Q: What does PBEsol give for ZrAuGa (space group #186)?
A: The resistivity times mean free path, ρλ (in the basal plane) is 32.17 10⁻¹⁶ Ω m², the resistivity times mean free path, ρλ (along c) is 28.86 10⁻¹⁶ Ω m², the Poisson's ratio (Hill average) is 0.284, the longitudinal speed of sound in a polycrystal is 4.571 km/s, the transverse speed of sound in a polycrystal is 2.509 km/s and the elastic Debye temperature is 317.1 K.

Task: estimate the HSE06 result for DyRh2PtB (space group #123).
Answer: volume 14.8 Å³ per atom

Task: estimate the HSE06 result for SrFe2SiP (space group #107).
Answer: calculated band gap 0.00 eV

Q: What does PET-OMat-S (machine-learned potential) give for MgGeN2 (space group #122)?
A: The elastic constant C44 is 132.0 GPa, the Poisson's ratio (Hill average) is 0.264, the longitudinal speed of sound in a polycrystal is 7.646 km/s, the transverse speed of sound in a polycrystal is 4.332 km/s and the elastic Debye temperature is 625.1 K.

Task: estimate the TPSS result for W2RuPt (space group P4/mmm).
Answer: density of states within about 0.2 eV of the Fermi level 0.512 states/eV per atom and mean Fermi velocity 6.106 10⁵ m/s

Q: What does vdW-DF-C09 give for K2CaGeO4 (space group #82)?
A: The energy of formation is -2.23 eV per atom.

Task: estimate the EAM (force field) result for Pd7Al (space group Fm-3m).
Answer: lowest optical phonon at the zone centre (negative if imaginary) 76.61 cm⁻¹

Task: estimate the MS-B86bl result for TiMo5CuAg (space group #25).
Answer: density of states within about 0.2 eV of the Fermi level 1.068 states/eV per atom

Task: estimate the HSE06 result for CaNiSi2 (space group C2/m).
Answer: calculated band gap 0.00 eV

Q: What does r2SCAN+rVV10+SOC give for Pb3SiGe4 (space group Amm2)?
A: The energy of formation is 0.28 eV per atom.

Task: estimate the r2SCAN result for alpha-SnS (space group Pnma) (-2.4% biaxial strain in the (010) plane).
Answer: lattice constant a 11.07 Å, lattice constant b 4.011 Å, lattice constant c 4.440 Å, density 5.079 g/cm³, mean distance to the nearest neighbour 2.629 Å and shortest distance from S to its first shell of neighbours 2.629 Å
As measured, SnS (Pnma) has a = 11.19, b = 3.98, c = 4.33 Å (295 K, synchrotron powder XRD, on the paper's own axes). As measured, unstrained SnS (orthorhombic, Pnma) has a density of 5.08 g/cm³.

Q: What does SCAN+rVV10 give for Hg4ZnSTe4 (space group #8) (remark: doubtful: it includes the strain energy of another functional's geometry)?
A: The energy of formation is -0.21 eV per atom.

Task: estimate the HSE06 result for Ni5GeSn (space group #123) (remark: without LO-TO splitting).
Answer: top optical phonon 288 cm⁻¹

Task: estimate the PBEsol result for MgScAuPt (space group #99) (lattice parameters set to MgScIrPt values).
Answer: density of states within about 0.2 eV of the Fermi level 0.410 states/eV per atom, mean Fermi velocity 7.359 10⁵ m/s, Drude plasma energy (mean over directions) 6.614 eV, Drude plasma energy (in the basal plane) 6.456 eV, Drude plasma energy (along c) 6.920 eV and resistivity times mean free path, ρλ (mean over directions) 9.185 10⁻¹⁶ Ω m²

Q: What does HSE06 give for Ag3AsO4 (space group #218) (biaxial ε∥ = +1%, (001) plane)?
A: The calculated smallest direct gap is 1.370 eV.
As measured, unstrained Ag3AsO4 (P-43n) has a band gap of 1.55 eV (powder, diffuse reflectance).

Q: What does r2SCAN give for MgVO3 (space group #63) ([001] axis strained uniaxially by -2%)?
A: The volume is 13.7 Å³ per atom.
Measurements on unstrained MgVO3 (Cmmm) find a volume of 13.88 Å³/atom (diffraction).

Q: What does EAM (force field) give for Zr4CoPd (space group #123)?
A: The shear modulus (Hill average) is 34.06 GPa, the Young's modulus (Hill average) is 93.55 GPa, the elastic constant C11 is 145.8 GPa, the elastic constant C12 is 99.39 GPa, the elastic constant C13 is 120.0 GPa and the elastic constant C33 is 145.5 GPa.

Task: estimate the PET-MAD-S 1.6 (machine-learned potential) result for Cu2HgSnSe2STe (space group Cm).
Answer: shear modulus (Hill average) 19.74 GPa, Young's modulus (Hill average) 53.06 GPa, highest zone-centre vibration of the computed cell 296.0 cm⁻¹, energy of mixing from Cu2HgSnSe3Te and Cu2HgSnS3Te in the Cm structure -2.891 meV/atom, Poisson's ratio (Hill average) 0.344 and longitudinal speed of sound in a polycrystal 3.623 km/s

Q: What does optB88-vdW give for Pb5C4Ge (space group #82) (remark: doubtful: it includes the strain energy of another functional's geometry)?
A: The energy of formation is 1.25 eV per atom.

Task: estimate the PBEsol result for ScIn2AlN4 (space group #65).
Answer: lowest optical phonon at the zone centre (negative if imaginary) 101.0 cm⁻¹

Q: What does GFN1-xTB (tight binding) give for TiMoS4 (space group #160) (remark: doubtful: it relaxed to a cell whose proportions differ from the given one's by over 8%; without LO-TO splitting)?
A: The top optical phonon is 394 cm⁻¹.

Q: What does TM give for YRhAu2 (space group P4/mmm)?
A: The volume is 17.8 Å³ per atom.

Task: estimate the BEEF-vdW result for PbMnF6 (space group #148) (lattice parameters set to PbReF6 values).
Answer: largest spin moment on one atom 2.737 μB

Task: estimate the r2SCAN result for NbV5 (space group #65).
Answer: volume 14.1 Å³ per atom

Q: What does r2SCAN+D3(BJ) give for YAl3O6 (space group #146)?
A: The static permittivity is 13.2.

Task: estimate the PET-OMat-S (machine-learned potential) result for Ti2Si3 (space group #194).
Answer: energy of formation -0.38 eV per atom

Q: What does r2SCAN give for Y2PtIn (space group P4/mmm)?
A: The resistivity times mean free path, ρλ (along c) is 18.88 10⁻¹⁶ Ω m².

Task: estimate the r2SCAN result for TiVNb6 (space group P4/mmm) (on the lattice of TiVMo6).
Answer: density of states within about 0.2 eV of the Fermi level 1.417 states/eV per atom

Task: estimate the r2SCAN result for AlB2As3 (space group #119).
Answer: volume 16.6 Å³ per atom

Q: What does HSE06+D3 give for TiSb2O6F2 (space group #147)?
A: The density is 4.066 g/cm³, the mean distance to the nearest neighbour is 1.866 Å, the lattice constant a is 5.377 Å, the lattice constant c is 6.938 Å and the mean distance from the Sb site to its 4 nearest neighbours is 1.859 Å.

Task: estimate the OFR2 result for Ta3Ti2N5 (space group P-6m2).
Answer: net moment 0.17 μB per atom

Task: estimate the vdW-DF3-opt2 result for ZrCo2P2 (space group P-3m1).
Answer: density of states within about 0.2 eV of the Fermi level 0.836 states/eV per atom